LiCoF4 [P21/c], -2% uniaxial strain along [100]
functional: PBE
remark: not the ground state
largest on-site spin moment: 3.115 μ_B
strain energy per atom: 1.067 meV atom⁻¹
σ (uniaxial, tension positive): -1.190 GPa
experimental value: unstrained LiCoF4 (P21/c): ordered moment = 3.62 μB (for Co, 2 K, neutron powder diffraction)